Simulation summary

When unstrained CaSi2 (layered Zintl phase, R-3m) is measured, the highest zone-centre phonon is 415 cm⁻¹ (powder, Raman spectroscopy).
Q: What does MACE-MPA-0 (machine-learned potential) give for EuGe2-type CaSi2 (space group P-3m1) (-2.25% biaxial strain in the (11-20) plane, other dimensions held) (remark: without LO-TO splitting)?
A: The highest optical phonon frequency at Γ is 424 cm⁻¹.

Task: estimate the PBEsol result for hexagonal InSn (space group P6<sub>3</sub>/mmc) (-1% equibiaxial strain in (11-20)) (remark: without LO-TO splitting).
Answer: highest optical phonon frequency at Γ 129 cm⁻¹

Q: What does PBEsol give for tetragonal GaAl<sub>2</sub>As<sub>3</sub> (space group I-4m2) (+1% [001] uniaxial strain) (remark: without LO-TO splitting)?
A: The highest optical phonon frequency at Γ is 384 cm⁻¹.

Q: What does r2SCAN give for cubic LiPdAl<sub>2</sub> (space group Fm-3m) (remark: without LO-TO splitting)?
A: The highest optical phonon frequency at Γ is 442 cm⁻¹.

Task: estimate the PBE result for trigonal InGaPAs (space group P3m1) (remark: without LO-TO splitting).
Answer: highest optical phonon frequency at Γ 305 cm⁻¹

Task: estimate the SevenNet-0+D3(BJ) (machine-learned potential) result for NaMgAs (space group P4/nmm) (-1.2% biaxial strain in the (001) plane) (remark: without LO-TO splitting).
Answer: highest optical phonon frequency at Γ 286 cm⁻¹

Task: estimate the PBE+D3(BJ) result for triclinic SbAsP<sub>2</sub> (space group P1) (strained +4.5% in shear between [010] and [100]) (remark: without LO-TO splitting).
Answer: highest optical phonon frequency at Γ 338 cm⁻¹

Task: estimate the MACE-MPA-0 (machine-learned potential) result for trigonal Au<sub>2</sub>PbSnO<sub>4</sub> (space group P-3m1) (remark: without LO-TO splitting).
Answer: highest optical phonon frequency at Γ 484 cm⁻¹

Task: estimate the PET-OMat-S (machine-learned potential) result for orthorhombic YAlPAs (space group Pmm2) (remark: without LO-TO splitting).
Answer: highest optical phonon frequency at Γ 348 cm⁻¹

Task: estimate the PBEsol result for rhombohedral SnPbSi<sub>6</sub> (space group R3m) (remark: without LO-TO splitting).
Answer: highest optical phonon frequency at Γ 438 cm⁻¹

Q: What does PET-MAD-S 1.6 (machine-learned potential) give for KBeSb (space group P63/mmc) (remark: without LO-TO splitting)?
A: The highest optical phonon frequency at Γ is 485 cm⁻¹.

Task: estimate the PBEsol result for hexagonal K<sub>5</sub>LiSe<sub>3</sub> (space group P-62m) (remark: without LO-TO splitting).
Answer: highest optical phonon frequency at Γ 397 cm⁻¹

Task: estimate the MACE-MPA-0 (machine-learned potential) result for cubic IrAl<sub>2</sub> (space group Fm-3m) (remark: without LO-TO splitting).
Answer: highest optical phonon frequency at Γ 312 cm⁻¹

Q: What does PET-OMAD-S (machine-learned potential) give for cubic Pt<sub>2</sub>ZnSn (space group F-43m) (pressurized to 4 GPa) (remark: without LO-TO splitting)?
A: The highest optical phonon frequency at Γ is 172 cm⁻¹.

Task: estimate the PBEsol result for FeTi (space group Pm-3m) (remark: without LO-TO splitting).
Answer: highest optical phonon frequency at Γ 252 cm⁻¹

As measured, GaN (F-43m) at ambient pressure has a highest zone-centre phonon of 552 cm⁻¹.
Task: estimate the Stillinger-Weber (force field) result for cubic GaN (pressurized to 1.5 GPa) (remark: without LO-TO splitting).
Answer: highest optical phonon frequency at Γ 872 cm⁻¹